First-principles data

TiNbAl6 in C2/m, monoclinic, Ge_Al (next to 8 Al, 1 Nb and 3 Ti), 1 of 18 replaced by r2SCAN+D3(BJ) => density of states within about 0.4 eV of the Fermi energy 0.252 states/eV per atom
PtCoOSe in R3m, rhombohedral by PET-OMAD-S (machine-learned potential) (remark: without LO-TO splitting) => highest phonon wavenumber at q = 0 (without LO–TO splitting) 663 cm^-1
TiNbGa2 in Pmmm, (110) surface, 9.1 Å film by MACE-MPA-0 (machine-learned potential) => surface energy 1.5 J/m2
titanium dioxide-II by HSE06 => calculated band gap 4.1 eV; vs experiment: TiO2 (Pbcn): band gap 3.18 eV (powder, nanostructure, valence-loss EELS and UV-VIS diffuse reflectance)